Calculated properties

With r²SCAN, we obtain for FePS3 [C2/m] a cell volume per atom of 20.3 Å^3/atom. Experimentally, it has a volume of 19.73 Å³/atom (diffraction).